First-principles data

We ran r²SCAN on InAuPdZr [No. 216] (ε_biax = -2% in the (111) plane) and found that its a is 6.634 angstrom, its mass per unit volume is 11.60 g/cm3, its mean nearest-neighbour distance is 2.843 angstrom, its smallest first-neighbour distance of zirconium is 2.845 angstrom, its maximum first-shell bond length around zirconium is 2.953 angstrom and its ε_⊥ (normal to the (111) plane) is 1.970 %. We ran r²SCANh on Zn2Pb3Se2Te3 [No. 44] and found that its calculated bandgap energy is 0.55 eV. When Cd2BaP2 [No. 164] (ε_biax = +3% in the (11-20) plane) is calculated with PET-OMAD-S (machine-learned potential) (remark: without LO-TO splitting), the highest-frequency Γ mode without LO–TO splitting is 243 cm-1. In the lab, unstrained Cd2BaP2 (P-3m1) shows a highest zone-centre phonon of 262 cm⁻¹ (powder, Raman). We ran rVV10 on ZrTaHf2S8 [No. 156] and found that its bulk modulus B_0 is 41 GPa. We ran r²SCAN on PtSc6Te2 [No. 189] and found that its E_form is -0.98 eV/atom. We ran HSE06 on Co5Ga4Al [P4/mmm] and found that its V/N is 11.4 Å³ per atom. We ran PBEsol on Sn2Mn2Lu [No. 139] (at the lattice parameters of LuMn2Ge2) and found that its N(E) within ~0.2 eV of E_F is 0.513 states/eV per atom, its spin polarisation of the electronic states near the Fermi level is -20.17 % and its maximum atom-resolved spin moment is 1.906 μ_B. We ran EAM (force field) on Pt [R-3m] and found that its Hill shear modulus is 32.77 GPa, its isotropic Young's modulus in the Voigt–Reuss–Hill (VRH) scheme is 94.60 GPa, its energy relative to fcc is 2.01 meV/atom, its ν_VRH is 0.443, its v_L (polycrystal) is 3.866 km/s and its transverse elastic wave velocity in the polycrystal is 1.235 km/s. Measurements on Pt (Fm-3m) find a shear modulus of 62 GPa, a Young's modulus of 167 GPa (polycrystal, drawn), a longitudinal speed of sound of 3.96 km/s (298 K) and a transverse speed of sound of 1.73 km/s (293 K). Measurements on Pt (fcc, Fm-3m) find a Poisson's ratio of 0.38. When BaSBr [Immm] is calculated with PET-OMAD-S (machine-learned potential), the lowest zone-centre optic mode frequency (negative when imaginary) is 48.13 cm-1. When Co3Sr2O3S2 [No. 55] is calculated with PBEsol (remark: not the ground state), the E_form is -1.37 eV/atom. When Tl2NaKCl8 [No. 82] (uniaxial [100] strain of -2%) is calculated with PBEsol, the V/N is 28.0 Å³ per atom. We ran r²SCAN on Cu2Pd3W [No. 123] (ε_biax = +1% in the (001) plane) and found that its calculated bandgap energy is 0.00 eV. When PtTiGe [No. 129] (ε_biax = +1.5% in the (001) plane) is calculated with rMS-RPBEl, the calculated bandgap energy is 0.00 eV. When AlIn2Sb3 [No. 139] is calculated with r²SCAN, the a is 4.224 angstrom, the lattice parameter c is 17.93 angstrom, the mass per unit volume is 6.454 g/cm3, the mean nearest-neighbour distance is 2.921 angstrom, the smallest first-neighbour distance of indium is 2.993 angstrom and the maximum first-shell bond length around indium is 3.081 angstrom. We ran HSE06 on Ga4CdAs4Se [No. 8] and found that its E_form is -0.50 eV/atom. When Ca4GeTe2S3 [No. 5] (uniaxial [100] strain of -1.6%) is calculated with PBEsol, the V/N is 25.4 Å³ per atom. We ran BEEF-vdW on Ga2AsSb [Aem2] (remark: doubtful: it includes the strain energy of another functional's geometry) and found that its E_form is -0.23 eV/atom. When InZrCu4 [F-43m] is calculated with r²SCAN, the N(E) within ~0.2 eV of E_F is 0.583 states/eV per atom. When γ-titanium monoaluminide [No. 123] (uniaxial [001] strain of +0.5%) is calculated with LDA, the V/N is 15.3 Å³ per atom. When Li2CaGe [Fm-3m] is calculated with HSEsol, the V/N is 17.5 Å³ per atom. When C2N2S3 [Pnma] (at 4 GPa) is calculated with r²SCAN+D3(BJ), the orientationally averaged effective hole mass (harmonic average) is 1.911 m_0. When GePb11 [No. 157] is calculated with MN12-SX, the calculated bandgap energy is 0.00 eV. We ran r²SCAN+D3(BJ) on Se2F [No. 12] and found that its orientationally averaged effective hole mass (harmonic average) is 0.499 m_0. When Ag4Y3LaO4 [No. 107] (ε_biax = +1% in the (100) plane) is calculated with r²SCAN, the lattice parameter c is 15.26 angstrom, the mass per unit volume is 6.431 g/cm3, the mean nearest-neighbour distance is 2.452 angstrom, the smallest first-neighbour distance of yttrium is 2.223 angstrom, the maximum first-shell bond length around yttrium is 2.228 angstrom and the ε_⊥ (normal to the (100) plane) is -0.421 %.